DFT results

Experiment gives Ga2Ca5As6 (Pbam) a volume of 23.90 Å³/atom (diffraction). Within r2SCAN+rVV10, Ga₂Ca₅As₆ (Pbam) is found to have a volume of 23.6 Å^3/atom.

Cd₂AgTlSe₄ (Cm) was studied in r2SCAN meta-GGA, where its volume equals 29.1 Å^3/atom.